| Formula | Space group | System | Method | Remark | Result | observed |
|---|---|---|---|---|---|---|
| high-temperature tetragonal niobium oxyphosphate | - | - | HSE06 | - | magnetic moment 0.00 μB per atom | - |
| HfZr3O | Pm-3m | - | r2SCAN | - | bulk modulus 135 GPa | - |
| ZrVFe(100) | Amm2 | - | r2SCAN | - | surface energy 2.47 J/m² | - |
| AgSc7B24O48 | P1 | - | r2SCAN | the magnetic order is undecided | largest atomic moment 0.74 μB; magnetisation 0.03 T; lead of parallel spins over the best other order 0.0 meV per magnetic atom | - |
| Mg24Ni7VO32 | Pm-3m | - | r2SCAN+U | - | density 4.36 g/cm³; energy above competing phases 17 meV/atom | - |
| CaSmGa | Pnma | - | r2SCAN | - | volume 27.0 Å³ per atom | - |
| CuInGeSe4 | I-4 | - | r2SCAN | - | density 5.39 g/cm³; energy above competing phases -2 meV/atom; cohesive energy 3.35 eV/atom | - |
| Ga2SeS(0001) | P-3m1 | - | r2SCAN+rVV10 | - | semilocal electron affinity 3.96 eV; semilocal ionisation energy 5.68 eV | - |
| L11 PtAg | R-3m | - | r2SCAN | - | bulk modulus 181 GPa | - |
| Rb2CdSiSe4 | I-42m | - | r2SCAN+rVV10 | - | density 4.55 g/cm³; energy above competing phases 4 meV/atom; cohesive energy 3.36 eV/atom | - |
| tetradymite-type Sb2Te2Se | - | - | HSE06 | - | calculated least direct gap 0.77 eV; calculated band gap with spin-orbit coupling 0.48 eV | band gap = 0.34 eV (296 K, optical transmission) |
| Sc6IrO12 | R-3 | Co_i | r2SCAN | - | volume that one added Co atom takes up 3.4 Å³; change of the cell's net moment with one Co atom added 0.00 μB | - |
| lutetium oxide | Ia-3 | - | r2SCAN | - | formation energy -3.86 eV per atom | formation enthalpy = -448.9 kcal/mol (body-centred cubic, 298.15 K) |
| Hg2Cd2ZnTe5(100) | C2 | - | r2SCAN+rVV10 | - | ionization energy 5.16 eV | - |
| TiMoN2 | P-6m2 | - | r2SCAN | - | formation energy -1.08 eV per atom | - |
| Sm2ErGa2(211) | P4/mbm | - | r2SCAN | - | work function 3.32 eV | - |